DFT results

According to HSE, a (100) film of SrIr2Si2 (about 8 Å thick (on the ordered crystal's own axes), with Ru for the outermost Ir) has a mean density of states in a window of roughly ±0.2 eV centred on E_F of 0.356 states/eV per atom. At the r²SCAN level, an Ag-for-Ta substitution (Ag_Ta) in Ta2Si (I4/mcm) (1 out of 16) shows a ΔE_sub of 2.36 eV. At the rev-vdW-DF2 level, a neutral Sn-on-Pd antisite (Sn_Pd) (11-fold site) in Pd5SnSe (P4/mmm) (vs. pure elements, 28 atoms/cell) (remark: doubtful: it includes the strain energy of another functional's geometry) shows a formation energy E_f of 1.32 eV. At the r²SCAN level, a neutral Cu vacancy (next to 2 In and 6 Sn) in AuCuInSn3 (P3m1) (36-atom cell) shows a mean density of states in a window of roughly ±0.4 eV centred on E_F of 0.397 states/eV per atom. At the BEEF-vdW level, MgVO3 (Cmcm) shows a maximum site-projected spin moment of 0.994 μ_B. At the HSE level, RuWO5 (Amm2) shows a mean density of states in a window of roughly ±0.2 eV centred on E_F of 0.166 states/eV per atom. According to DFT-LDA, a (0 0 1)-oriented surface of TaW (P-1) (9.1 Å slab) (remark: doubtful) has a mean density of states in a window of roughly ±0.2 eV centred on E_F of 0.766 states/eV per atom. At the r2SCAN+D3(BJ)-ATM level, a (0 0 1)-oriented surface of K2VBr6 (C2/m) (5.9 Å slab) shows a CBM depth below vacuum of 5.64 eV. According to HISS+SOC, a (1 0 0)-oriented surface of zircon LuVO4 (10.5 Å slab) has a computed band gap E_g of 5.09 eV. Experimentally, bulk LuVO4 (I41/amd) has a band gap of 3.76 eV (optical absorption). At the r²SCAN level, a neutral vacancy on the In sublattice (V_In) (site 1 of 2) in ordered In0.6Al0.4As (I-4m2) (supercell of 30 atoms) shows a computed largest energy gap near the Fermi level of 0.902 eV and a computed energy of the lowest unoccupied state relative to the highest occupied state of 0.000 eV. According to SG4, an In-for-Ga substitution (In_Ga) in Ba2GaBi5 (I4mm) (1 out of 4) (remark: doubtful) has a mean density of states in a window of roughly ±0.4 eV centred on E_F of 0.489 states/eV per atom. According to HSE, a neutral vacancy on the Si sublattice (V_Si) in Ti5GaSi2 (I4/mcm) (vs. pure elements, 32 atoms/cell) (remark: doubtful: it includes the strain energy of another functional's geometry) has a formation energy E_f of 3.33 eV. According to optB88-vdW, SrSi7P10 (P1) has a computed largest energy gap near the Fermi level of 0.827 eV and a computed energy of the lowest unoccupied state relative to the highest occupied state of 0.827 eV. According to HSE, a Ga-for-Hg substitution (Ga_Hg) (site 1 of 2) in CuHg2AlSe4 (I-4) (1 out of 8) has a computed largest energy gap near the Fermi level of 0.827 eV and a computed energy of the lowest unoccupied state relative to the highest occupied state of 0.000 eV. According to TM, Y5HfP6 (C2/m) (remark: doubtful: it includes the strain energy of another functional's geometry) has a heat of formation of -1.64 eV/atom. At the HSE level, HgGaAlS3Se (P1) shows a computed largest energy gap near the Fermi level of 2.583 eV and a computed energy of the lowest unoccupied state relative to the highest occupied state of 2.583 eV. According to HSE, a Ti-for-Ta substitution (Ti_Ta) in Ta2WMo2Si3 (C2/c) (1 out of 8) has a mean density of states in a window of roughly ±0.4 eV centred on E_F of 0.366 states/eV per atom. According to GGA-PBEsol, Cu substituting for Pt (next to 4 Ge, 3 Pd and 3 Pt) in PdPt2NiGe2 (P3m1) (1 in 12) has a mean density of states in a window of roughly ±0.4 eV centred on E_F of 0.369 states/eV per atom. At the HSE level, a neutral Nb-on-In antisite (Nb_In) in NbV4In (F-43m) (supercell of 24 atoms) shows a mean density of states in a window of roughly ±0.4 eV centred on E_F of 0.829 states/eV per atom. At the r²SCAN level, a (1 0 0)-oriented surface of ordered Cs0.75Na0.25Te (Immm) (8.6 Å slab) shows an average nearest-neighbour interatomic distance of 3.238 Å, a z_max − z_min of the slab's atomic positions of 7.000 Å and a minimum atomic pair distance r_min of 2.767 Å. At the DFT-LDA level, K3RbCl8F4 (I4/mmm) shows a m_e* of 0.58 m_e. According to HSE06+D3(BJ), Cu substituting for Ga in GaS (R-3m) (1 in 14) has a computed largest energy gap near the Fermi level of 1.255 eV and a computed energy of the lowest unoccupied state relative to the highest occupied state of 0.950 eV. Measurements on GaS (3-layer polytype, R-3m) find a band gap of 2.55 eV (film, room-temperature photoluminescence). At the MS1 level, In3VO4 (Imm2) shows a m_e* of 0.72 m_e. At the HISS level, a (0 0 1)-oriented surface of ScIrO4 (P2_1/c) (7.0 Å slab) shows a computed band gap E_g of 1.02 eV. At the MACE-MPA-0 (machine-learned potential) level, a (1 0 0)-oriented surface of Zr2AgAl (I4/mmm) (8.6 Å slab) shows a surface energy σ of 1.52 J m-2. At the PET-OMat-S (machine-learned potential) level, an In-for-Mn substitution (In_Mn) in MgMnHfSe4 (Imma) (1 out of 4) shows a ΔE_sub of 0.10 eV. According to PBEsol+DMFT, B substituting for N (next to 2 Hf, 2 Ti and 2 V) in Hf2Ti3VN6 (Pm) (1 in 12) has a long-time d-shell moment in the paramagnet (maximum over sites) of 0.938 μ_B and a largest instantaneous d-shell magnetic moment of 1.992 μ_B. At the rev-vdW-DF2 level, WSi4C5 (R3m) (remark: doubtful: it includes the strain energy of another functional's geometry) shows a heat of formation of -0.05 eV/atom. At the vdW-DF2 level, melilite-type Ba2CuGe2O7 shows a magnetization M of 0.08 μB/atom. According to HSE, a neutral vacancy on the Zr sublattice (V_Zr) (site 2 of 3) in HfZr2N3 (P-6m2) (supercell of 48 atoms) has a mean density of states in a window of roughly ±0.4 eV centred on E_F of 0.208 states/eV per atom. At the r2SCAN+D3(BJ) level, an I-for-Se substitution (I_Se) (site 2 of 4) in TaMo4S6Se4 (Cm) (1 out of 8) shows a lattice parameter a of 12.72 Å, a b lattice parameter of 3.276 Å, a cell parameter along the c axis of 14.89 Å, a ⟨d_NN⟩ (dopant site, 3-fold coordination) of 2.723 Å and an atomic volume change ΔΩ/Ω_0 of 2.035 %. According to r2SCAN+rVV10+SOC, Ag substituting for Ti in ZrTiCu (P4/nmm) (1 in 8) (remark: doubtful: it includes the strain energy of another functional's geometry) has a ΔE_sub of 1.35 eV.